formula & symmetry & case & functional & remark & result & expt. \\
\hline
Al$_3$PAsSb & C222, orthorhombic & -3% strain applied along the [010] axis & GW (G0W0@r²SCAN) & - & calculated minimum direct band gap 1.935 eV & - \\
PbGeSiN$_4$ & Imma, orthorhombic & - & HSE & - & calculated minimum direct band gap 1.258 eV & - \\
Sn$_5$S$_4$Te & C2/m, monoclinic & same cell size and shape as Pb$_5$S$_4$Te & r²SCAN & doubtful: the gap is so narrow that the bands may be crossed or inverted & calculated minimum direct band gap 0.087 eV & - \\
Cu$_2$CdSnSeTe$_3$ & Cm, monoclinic & +3% strain applied along the [010] axis & HISS & - & calculated minimum direct band gap 1.017 eV; E$_{strained}$ − E$_{unstrained}$ 4.870 meV per atom; uniaxial stress (tension positive) 1.806 GPa & - \\
Cd2Zn4SeS5 & P1 & - & DD-RSH-CAM & - & calculated minimum direct band gap 3.247 eV & - \\
CuAu-ordered GaAlN2 & P-4m2 & - & DD-RSH-CAM & - & calculated minimum direct band gap 4.750 eV & - \\
V$_2$W$_2$O$_{11}$ & R$\bar{3}$m, rhombohedral & same cell size and shape as Ta$_2$W$_2$O$_{11}$ & rVV10 & - & calculated minimum direct band gap 0.657 eV & - \\
ScInN$_2$ & R$\bar{3}$m, rhombohedral & +1.5% equibiaxial strain in (0001) & TASK & - & calculated minimum direct band gap 2.500 eV & - \\
In$_2$Hf$_2$O$_7$ & C2/m, monoclinic & - & LDA & - & calculated minimum direct band gap 2.619 eV & - \\
CaPtH4 & Immm & - & OFR2 & - & calculated minimum direct band gap 1.725 eV & - \\
WO3 & P21/c & +2.4% shear strain between [001] and [010] & GGA-PBEsol & doubtful: two programs disagree under PBEsol & calculated minimum direct band gap 1.737 eV & unstrained WO3 (monoclinic, P21/c): band gap = 2.8 eV \\
SrGeSeO$_6$ & P312, trigonal & same cell size and shape as SrGeTeO$_6$ & HSE & - & calculated minimum direct band gap 4.119 eV & - \\
PbSiS2Se2 & C2 & - & r²SCAN0 & - & calculated minimum direct band gap 2.239 eV & - \\
Sc$_4$YN$_5$ & I4/m, tetragonal & - & r²SCAN & - & calculated minimum direct band gap 1.023 eV & - \\
Pt$_2$Ge$_2$TeS & P2$_1$, monoclinic & - & HSE & - & calculated minimum direct band gap 1.120 eV & - \\
Ba$_3$NiO$_4$ & I4/mmm, tetragonal & same cell size and shape as Ba$_3$PtO$_4$ & evGW0@r²SCAN & - & calculated minimum direct band gap 2.791 eV & - \\
CdZnS2 & R3m & -2.4% uniaxial strain along [0001], other dimensions held & HSE & - & calculated minimum direct band gap 2.563 eV & - \\
Pb2Zn3S2Se3 & R3m & - & WC & - & calculated minimum direct band gap 1.051 eV & - \\
LiZnAs & P6$_3$mc, hexagonal & - & DD-RSH-CAM & - & calculated minimum direct band gap 1.323 eV & LiZnAs (F-43m): band gap = 1.5 eV (direct) \\
moganite (SiO$_2$) & - & - & optB88-vdW & - & calculated minimum direct band gap 6.034 eV & SiO2 (P42/mnm): optical gap = 8.75 eV (single crystal, 290 K, optical absorption threshold) \\
Mg$_4$Al$_3$GaAs$_4$O$_4$ & P1, triclinic & - & optB86b-vdW & - & calculated minimum direct band gap 1.302 eV & - \\
monoclinic Cu$_2$SiS$_3$ & Cc, monoclinic & - & HSE & - & calculated minimum direct band gap 2.518 eV & band gap = 2.56 eV (powder) \\
Ge$_3$Si$_6$C & Cm, monoclinic & +3% axial strain along [001] at fixed cross-section & HISS & - & calculated minimum direct band gap 1.267 eV; E$_{strained}$ − E$_{unstrained}$ 12.27 meV per atom; uniaxial stress (tension positive) 6.934 GPa & - \\
brookite (TiO$_2$) & - & - & HSE & - & calculated minimum direct band gap 3.886 eV & band gap = 3.0 eV (brookite) \\
Sn$_2$Ge$_2$SSe$_3$ & R3m, rhombohedral & -0.75% strain applied along the [11$\bar{2}$0] axis & HSE & - & calculated minimum direct band gap 0.469 eV; E$_{strained}$ − E$_{unstrained}$ 0.233 meV per atom; uniaxial stress (tension positive) -0.394 GPa & - \\
SrO & P42/mnm & - & TASK & - & calculated minimum direct band gap 4.634 eV & SrO (Fm-3m): smallest direct gap = 5.79 eV (at X, at an unstated temperature, by optical measurements, on a single crystal) \\
ZrRuFeSn & F$\bar{4}$3m, cubic & - & HSEsol & - & calculated minimum direct band gap 1.220 eV; G$_{Hill}$ 131.2 GPa; modulus of elasticity (Hill average) 326.7 GPa; C11 376.1 GPa; C12 131.6 GPa; C44 137.6 GPa & - \\
KLi$_2$SbS$_4$ & I$\bar{4}$2m, tetragonal & - & optB86b-vdW & - & calculated minimum direct band gap 2.181 eV & - \\
Li$_5$NCl$_2$ & Immm, orthorhombic & same cell size and shape as Li$_5$NBr$_2$ & LDA & - & calculated minimum direct band gap 2.173 eV & - \\
GaMoO$_4$F & P4/nmm, tetragonal & under 4 GPa & GGA-PBEsol & - & calculated minimum direct band gap 3.120 eV & - \\
N$_2$SeS$_2$O$_2$ & C2/c, monoclinic & under 1.5 GPa & HSE06+D3(BJ) & - & calculated minimum direct band gap 2.328 eV & - \\
Ba$_2$GeO$_4$ & I4/mmm, tetragonal & same cell size and shape as Ba$_2$SnO$_4$ & r²SCAN+D3(BJ)-ATM & - & calculated minimum direct band gap 3.016 eV & - \\